Formula	Symmetry	Case	measured	Functional	Result
titanium nitride	I4/mmm	-	TiN (cubic, Fm-3m): density 5.44 g/cm³ (theoretical density)	GGA-PBE	a-axis length 3.004 Å; unit cell dimension c 4.251 Å; theoretical density 5.356 g/cm3; mean nearest-neighbor separation 2.124 Å; average distance between Ti and its 6 nearest neighbours 2.125 Å
V3Si4As2	C222	-	-	GGA-PBEsol	a-axis length 4.607 Å; b lattice parameter 7.974 Å; unit cell dimension c 6.451 Å; theoretical density 5.816 g/cm3; mean nearest-neighbor separation 2.480 Å; smallest interatomic separation 2.427 Å
TiMo	P21/m	-	-	GGA-PBE	a-axis length 2.801 Å; b lattice parameter 4.529 Å; unit cell dimension c 5.181 Å; theoretical density 7.438 g/cm3; mean nearest-neighbor separation 2.665 Å; conventional-cell β 102.3 deg
alpha-silicon nitride	-	sulfur replacing nitrogen (S_N) (site 1 of 4), 1 of 16 replaced	-	GGA-PBE	a-axis length 8.011 Å; unit cell dimension c 5.743 Å; avg. dopant–NN distance (3 neighbors) 2.099 Å; per-atom volume change ΔV/V_0 5.004 %
PdNi3Ge2Si2	Pm	-	-	GGA-PBEsol	a-axis length 5.340 Å; b lattice parameter 3.409 Å; unit cell dimension c 5.784 Å
Sc2PCl3	P4/mmm	sulfur replacing chlorine (S_Cl) (4-fold site), x_S = 16.7%	-	GGA-PBEsol	a-axis length 5.171 Å; unit cell dimension c 4.933 Å; avg. dopant–NN distance (4 neighbors) 2.511 Å; per-atom volume change ΔV/V_0 0.194 %
Fe2PtPd	Cmmm	-	-	GGA-PBEsol	a-axis length 5.351 Å; b lattice parameter 7.422 Å; unit cell dimension c 2.674 Å
Mo2SeTe3	P3m1	-	-	r2SCAN+D3(BJ)	a-axis length 3.476 Å; unit cell dimension c 13.82 Å
Zn4Se3Te	P3m1	chlorine replacing selenium (Cl_Se) (site 1 of 3), x_Cl = 8.33%	-	r²SCAN	a-axis length 4.114 Å; unit cell dimension c 13.38 Å; avg. dopant–NN distance (4 neighbors) 2.624 Å; per-atom volume change ΔV/V_0 1.373 %
B1 potassium chloride	-	-	a = 6.23 Å, density 1.984 g/cm³ (cubic, specific gravity)	GGA-PBE	a-axis length 6.382 Å; theoretical density 1.905 g/cm3; mean nearest-neighbor separation 3.191 Å; average distance between K and its 6 nearest neighbours 3.191 Å
Ag5Pb2O6	P-31m	arsenic replacing lead (As_Pb), x_As = 25%	-	GGA-PBE	a-axis length 6.059 Å; unit cell dimension c 6.277 Å; avg. dopant–NN distance (6 neighbors) 1.908 Å
Bi3Se4	-	phosphorus replacing selenium (P_Se) (6-fold site) in a sheet, 1 of 16 replaced	-	GGA-PBE	a-axis length 4.288 Å; vertical height h between the lowest and highest atoms 10.33 Å; avg. dopant–NN distance (6 neighbors) 2.997 Å; per-atom area change ΔA/A_0 -2.518 %
CdHgTe2	P-4m2	-	-	r²SCAN	a-axis length 4.646 Å; unit cell dimension c 6.558 Å
face-centered cubic magnesium	-	copper at a substitutional site (Cu_Mg), 1 of 27 replaced	-	GGA-PBEsol	a-axis length 4.445 Å; avg. dopant–NN distance (12 neighbors) 3.062 Å; per-atom volume change ΔV/V_0 -2.906 %
trichromium silicide	Pm-3n	-	a = 4.564 Å (A15, X-ray diffraction)	GGA-PBE	a-axis length 4.513 Å
SiGe5C6	P31m	aluminum replacing germanium (Al_Ge) (site 2 of 3), x_Al = 6.67%	-	r²SCAN	a-axis length 5.508 Å; unit cell dimension c 5.515 Å; avg. dopant–NN distance (3 neighbors) 2.000 Å; per-atom volume change ΔV/V_0 0.147 %
Zn2SnSiN4	Pc	aluminum replacing zinc (Al_Zn) (site 1 of 2), x_Al = 12.5%	-	r²SCAN	a-axis length 5.267 Å; b lattice parameter 5.547 Å; unit cell dimension c 8.344 Å; avg. dopant–NN distance (4 neighbors) 1.912 Å; per-atom volume change ΔV/V_0 0.183 %
Ga3AlN4	Cmm2	under +1% of biaxial strain in the (110) plane	-	LDA	a-axis length 6.230 Å; b lattice parameter 6.332 Å; unit cell dimension c 4.477 Å
RbNa2BO3	Pmmn	-	a = 5.68 Å (single crystal, four-circle single-crystal diffraction, on the paper's own axes)	r²SCAN	a-axis length 5.668 Å; b lattice parameter 6.077 Å; unit cell dimension c 5.516 Å
B3 zinc oxide	-	-	a = 4.463 Å (zinc blende); ZnO (zincite, P63mc): density 5.68 g/cm³ (from specific gravity)	GGA-PBEsol	a-axis length 4.559 Å; theoretical density 5.704 g/cm3; mean nearest-neighbor separation 1.974 Å; average distance between O and its 4 nearest neighbours 1.974 Å
lanthanum yttrium oxide	C2/m	-	-	LDA	a-axis length 13.24 Å; b lattice parameter 3.729 Å; unit cell dimension c 6.555 Å; theoretical density 6.491 g/cm3; mean nearest-neighbor separation 2.260 Å; conventional-cell β 119.3 deg
HfZr2Se6	C2/m	-	-	PBE+D3(BJ)	a-axis length 19.37 Å; b lattice parameter 3.735 Å; unit cell dimension c 6.051 Å; theoretical density 6.334 g/cm3; mean nearest-neighbor separation 2.674 Å; conventional-cell β 90.04 deg
CrAl3O6	R3	tin replacing aluminum (Sn_Al) (site 2 of 3), 1 of 12 replaced	-	GGA-PBE	a-axis length 4.924 Å; unit cell dimension c 13.42 Å; avg. dopant–NN distance (6 neighbors) 2.078 Å; per-atom volume change ΔV/V_0 3.684 %
rubidium hexafluorostannate	P-3m1	-	-	GGA-PBE	a-axis length 6.181 Å; unit cell dimension c 4.955 Å; theoretical density 4.088 g/cm3; mean nearest-neighbor separation 2.227 Å; smallest interatomic separation 2.000 Å